Calculated properties

## In4Se3 (space group R-3m), on the lattice of Bi4Se3
PW91 results
theoretical band gap: 0.0 eV
measured: unstrained In4Se3 (Pnnm): band gap 0.65 eV

## GeSi2N4 (space group Imma)
HSE06@PBE results
theoretical band gap: 3.2 eV

## NiCoAl (space group F-43m)
MACE-MPA-0 (machine-learned potential) results
elastic constant C44: 20.37 GPa
Poisson's ratio (Hill average): 0.431
longitudinal speed of sound in a polycrystal: 5.141 km/s
transverse speed of sound in a polycrystal: 1.785 km/s
elastic Debye temperature: 251.4 K

## ordered Cd0.25Hg0.25Zn0.5S (space group Cm), at 6 GPa
PBE+D3(BJ) results
theoretical smallest direct gap: 0.980 eV

## zinc-blende BP (space group F-43m), +3% uniaxial strain along [111], other dimensions held
PBE results
remark: without LO-TO splitting
top optical phonon: 788 cm-1
measured: unstrained BP (zinc blende, F-43m): highest zone-centre phonon 794 cm⁻¹ (300 K, Raman scattering)

## ordered W0.5Mo0.5O3, sheet, -2% biaxial strain in its plane
PBEsol results
remark: doubtful
electron affinity: 7.9 eV

## AlNO4 (space group I-4)
PBE0@PBE results
theoretical band gap: 8.6 eV

## AuAg2Sn (space group Ama2)
SevenNet-l3i5 (machine-learned potential) results
shear modulus (Hill average): 6.22 GPa
Young's modulus (Hill average): 18.13 GPa
Poisson's ratio (Hill average): 0.456
longitudinal speed of sound in a polycrystal: 2.627 km/s
transverse speed of sound in a polycrystal: 0.744 km/s
elastic Debye temperature: 93.66 K

## Ca2TiPtO6 (space group C2/m)
PBE results
volume: 12 Å³/atom

## CdI2-type HfS2, -1.5% biaxial strain in the (0001) plane
PBE+D3(BJ) results
static permittivity: 31
measured: unstrained HfS2 (P-3m1): static permittivity 23.1 (in the basal plane, infrared reflectivity)

## RbBr2Cl (space group P4/mmm)
HSE06@PBE results
theoretical smallest direct gap: 2.888 eV

## Fe6PtGe (space group P4/mmm), -2.4% uniaxial strain along [001]
revPBE results
density of states within about 0.2 eV of the Fermi level: 0.742 states/eV per atom
spin polarisation near the Fermi level: -30.73 %
largest spin moment on one atom: 2.620 μB

## SiH (space group P-3m1), -1% biaxial strain in the (0001) plane
r2SCAN results
remark: doubtful
hole mass (harmonic mean over directions): 0.274 m_e

## GaSc5N6 (space group P-3m1)
MACE-MPA-0 (machine-learned potential) results
volume: 11 Å³/atom

## ScSi2TaO8 (space group I-4m2)
optB86b-vdW results
mean electron mass: 1.82 m_e

## K6ZnS4 (space group P6_3mc), +1.5% uniaxial strain along [11-20], other dimensions held
LDA results
mean electron mass: 0.33 m_e